Formula & Symmetry & Case & observed & Functional & Result \\
\hline
hexagonal MnNb$_2$N$_3$ & P6$_3$/mcm, No. 193 & - & - & r2SCAN & formation energy from the elements -1.1 eV per atom \\
triclinic BaLa$_2$Ga$_2$As$_4$ & P-1, No. 2 & - & - & r2SCAN & cell volume per atom 28 Å^3/atom \\
trigonal S & P3$_2$21, No. 154 & - & S (Fddd): volume 25.76 Å³/atom (298 K, diffraction) & rev-vdW-DF2 & cell volume per atom 24 Å^3/atom \\
rhombohedral Ca$_2$Ge$_3$O$_8$ & R-3m, No. 166 & - & - & r2SCANh & formation energy from the elements -2.3 eV per atom \\
Bi2O3 & R3 & - & Bi2O3 (alpha, monoclinic, P21/c): bulk modulus 85.4 GPa (powder, 300 K, high-pressure synchrotron XRD) & r2SCAN & B$_0$ 20 GPa \\
trigonal Pd$_5$C$_3$Bi & P312, No. 149 & - & - & r2SCAN & formation energy from the elements -0.1 eV per atom \\
triclinic Cu$_2$FeF$_6$ & P-1, No. 2 & - & - & r2SCAN+U & cell volume per atom 14 Å^3/atom \\
tetragonal MnScThO$_5$ & I4mm, No. 107 & - & - & r2SCAN+U & formation energy from the elements -3.3 eV per atom \\
La3Ru7 & P321 & - & - & r2SCAN & cell volume per atom 20 Å^3/atom \\
trigonal LiAg$_2$Cl$_3$ (01-12) surface & P-3m1, No. 164 & - & - & r2SCAN & surface energy σ 0.2 J/m2 \\
CaFe2ScN3 & Pmmn & - & - & r2SCAN & net magnetization 0.0 μ_B/atom \\
orthorhombic CoZnPF & Cmc2$_1$, No. 36 & - & - & r2SCAN+rVV10 & cell volume per atom 12 Å^3/atom \\
NiAl2O4 & I-42d & - & - & r2SCAN & maximum atomic magnetic moment μ$_{max}$ 1.63 μB; volume magnetization μ$_{0M}$ 0.00 T; E(lowest non-FM order) − E(FM) -6 meV per magnetic atom \\
monoclinic Bi$_2$NiHfO$_6$ & Pc, No. 7 & - & - & r2SCAN+U+rVV10 & calculated lowest direct bandgap 2.96 eV \\
orthorhombic MoO$_2$ & Pbcn, No. 60 & - & - & r2SCAN+U & net magnetization 0.7 μ_B/atom \\
hexagonal PtMoS$_4$ & P6$_3$/mmc, No. 194 & - & - & r2SCAN+rVV10 & cell volume per atom 19 Å^3/atom \\
orthorhombic VCo$_3$P$_3$ & Cmc2$_1$, No. 36 & spin polarization neglected & - & r2SCAN+rVV10 & formation energy from the elements -0.5 eV per atom \\
monoclinic ZrAs$_2$Se$_5$ & P2$_1$/m, No. 11 & - & - & r2SCAN+rVV10 & formation energy from the elements -0.6 eV per atom \\
triclinic TbTiVN$_4$ & P-1, No. 2 & - & - & r2SCAN & density ρ 5.45 g/cm³; formation energy with respect to competing phases -4 meV atom⁻¹ \\
monoclinic CsTaS$_4$ & Cm, No. 8 & - & - & HSE06 & formation energy from the elements -1.1 eV per atom \\
monoclinic Zn$_2$WO$_5$ & C2, No. 5 & - & - & r2SCAN & density ρ 7.25 g/cm³; formation energy with respect to competing phases 37 meV atom⁻¹; cohesive energy per atom 5.12 eV per atom \\
cubic Ce$_3$HfO$_8$ & Pm-3m, No. 221 & - & - & r2SCAN & calculated E$_g$ 2.1 eV \\
triclinic Bi$_2$SnO$_4$ & P1, No. 1 & - & - & r2SCAN+rVV10 & cell volume per atom 17 Å^3/atom \\
triclinic YCrNbO$_7$ & P-1, No. 2 & - & - & r2SCAN+rVV10 & formation energy from the elements -2.7 eV per atom \\
tetragonal SrMo$_8$O$_{12}$ & P4/mnc, No. 128 & double counting: following, bands: r2scan, kelvin: 600 & - & r2SCAN+DMFT at 600 K & proportion of states on the magnetic ions at the poorer edge of the DMFT band gap, defined as 0 if the gap is absent or set by a broad band 0.00 % \\
MgTi3O6 & R3 & - & - & r2SCAN+DMFT at 600 K, paramagnetic & largest DMFT instantaneous on-site magnetic moment (z component) 1.33 μB; maximum single-axis long-lived local moment of the paramagnetic phase from DMFT 0.55 μB; calculated paramagnetic-phase band gap from dynamical mean-field theory 0.0 eV \\
BaZnSbTe4 & Cmce & - & - & r2SCAN & formation energy from the elements -0.8 eV per atom \\
VPd5Cu2 & P4/mmm & double counting: fixed, bands: pbesol, kelvin: 600 & - & PBEsol+DMFT at 600 K with a fixed double counting & proportion of states on the magnetic ions at the poorer edge of the DMFT band gap, defined as 0 if the gap is absent or set by a broad band 0.00 % \\
tetragonal Bi$_2$FeO$_5$ & P4/nmm, No. 129 & - & - & r2SCAN+U+rVV10 & calculated E$_g$ 0.0 eV \\
tetragonal Al$_2$Si & P4/mmm, No. 123 & - & - & r2SCAN & formation energy from the elements 0.2 eV per atom \\
tetragonal Fe$_2$PtH & I4mm, No. 107 & - & - & r2SCAN & density ρ 12.19 g/cm³; formation energy with respect to competing phases 102 meV atom⁻¹; cohesive energy per atom 4.42 eV per atom; density of states at the Fermi level 0.33 per eV per atom \\
rhombohedral Ti$_7$Ru$_6$Os$_3$Sb$_4$ & R3m, No. 160 & - & - & r2SCAN & formation energy from the elements -0.7 eV per atom \\